Compound; Symmetry; System; lab value; Method; Result
rhombohedral Be4MoC3; R-3m; -; -; time-dependent LDA; energy of the dominant peak in the electron energy-loss spectrum from time-dependent DFT 24.6 eV
YV3B2; P6/mmm; -; -; PBEsol; "density 5.61 g/cm³; electronic density of states at the Fermi level N(EF) 0.85 per eV per atom"
tetragonal AlKGe; P4/nmm; -; -; phonons alone in r2SCAN, at 300 K; electron mean free path λ at 300 K (r2SCAN) 7.8 nm
orthorhombic Bi2Se3; Imm2; -; "Bi2Se3 (R-3m): cohesive energy = 2.62 eV per atom (heats of formation); Bi2Se3 (rhombohedral, R-3m): density = 7.66 g/cm³ (293 K)"; r2SCAN+rVV10; "density 7.12 g/cm³; atomisation energy per atom 3.00 eV atom⁻¹"
tetragonal Mg2Na3Rb2Sb6; P4mm; -; -; r2SCAN, for the best-conducting or the mean polarisation; ħω_p of the lowest plasmon (most conductive polarisation or polarisation average) 2.63 eV
GaAlBr4; I-42m; -; -; the Bethe-Salpeter equation (on r2SCAN's bands); "Bethe-Salpeter binding energy Eb of the first singlet exciton 0.689 eV; energy of the first bright exciton relative to the lowest singlet exciton 0.000 meV; total oscillator strength of the lowest bright exciton 6.51 per nm³; oscillator strength f of the lowest-energy bright exciton, maximized over light polarization 9.8 per nm³; energy of the lowest singlet exciton relative to the lowest triplet 800.3 meV"
monoclinic AuAgK2Te2; P2/m; -; -; HSE06; calculated direct band gap 1.46 eV
orthorhombic AuTe2Cl; Cmcm; -; volume = 26.16 Å³/atom (diffraction); r2SCAN+rVV10; atomic volume 26.7 Å³ per atom
orthorhombic Li2Ge3ON4; Pca21; -; -; an independent-particle absorption spectrum (r2SCAN+rVV10, shifted to HSE06's gap); "birefringence at 589 nm 0.025; index of refraction at 589 nm 2.08; calculated energy of the absorption threshold above the fundamental gap 0.05 eV"
monoclinic KSbO2; C2/c; -; -; r2SCAN+rVV10; atomic volume 18.1 Å³ per atom
trigonal Bi2Cs3Br9; P-3m1; temperature: 300, bands: hse06, carriers: holes, doping: 19; -; strained cells' stresses (r2SCAN+rVV10); longitudinal modulus M passed to AMSET 27 GPa
Li2CrCl6; P312; -; -; r2SCAN+rVV10; "max. atomic moment 2.33 μB; saturation magnetisation μ_0M_s 0.13 T; magnitude of the spin polarisation P at the Fermi energy 100 %; min(E_non-FM) − EFM 36 meV per magnetic atom"